Simulation summary

[r2SCAN+U] InVO3 (C2): net magnetic moment μ = 0.00 Bohr magnetons per atom
[DFT-r2SCAN] MoZn2YO6 (Pc): formation energy per atom = -2.36 eV/atom
[DFT-r2SCAN] GaIn2Mg (Pmm2): average volume per atom = 23.5 Å³/atom
[DFT-r2SCAN] CuMn3Ba2As3Te (P4/nmm): crystal density = 5.87 g/cc, signed distance to the hull of all other phases (positive above) = 64 meV/atom, atomisation energy per atom = 3.80 eV/atom
[DFT-r2SCAN] Zn3Mn2V5 (Pmma), no spin: average volume per atom = 12.7 Å³/atom
[DFT-r2SCAN] Tc2Li4ON4 (610) (Pmma) (remark: may be polar): surface energy = 1.47 J m-2
[DFT-r2SCAN] Ni13Li11O32 (11-20) (R32): surface energy = 1.28 J m-2
[DFT-HSE06] cobalt chromite spinel: calculated energy band gap = 3.85 eV; vs measured: band gap = 2.5 eV (single crystal, 10 K, optical conductivity onset from reflectivity)
[DFT-r2SCAN] BeBP3 (I4_1md): formation energy per atom = -0.30 eV/atom
[DFT-PBEsol] L10 PdNi: formation energy per atom = 0.04 eV/atom
[r2SCAN+U] triphylite (LFP): formation energy per atom = -2.36 eV/atom; vs measured: formation enthalpy = -1616 kJ/mol (triphylite, 298 K)
[r2SCAN+rVV10] MnInAlSe4 (I-4): crystal density = 4.60 g/cc, signed distance to the hull of all other phases (positive above) = 1 meV/atom, atomisation energy per atom = 3.83 eV/atom